Computed values

crystal & space group & system & method & result & measured \\
\hline
MgSi2CN2 & Cc & - & r2SCAN & E_form -0.9 eV/atom & - \\
lanthanum trifluoride & Fm-3m & - & r2SCAN & calculated E_g^dir 5.89 eV & LaF3 (P-3c1): optical gap 10.1 eV (295 K, synchrotron VUV absorption edge) \\
NiPd2Zn & Fm-3m & (101) surface & r2SCAN & surface formation energy 1.8 J/m^2 & - \\
CoPd2CuGe2 & Pmn2_1 & - & r2SCAN & magnetic moment 0.0 μB per atom & - \\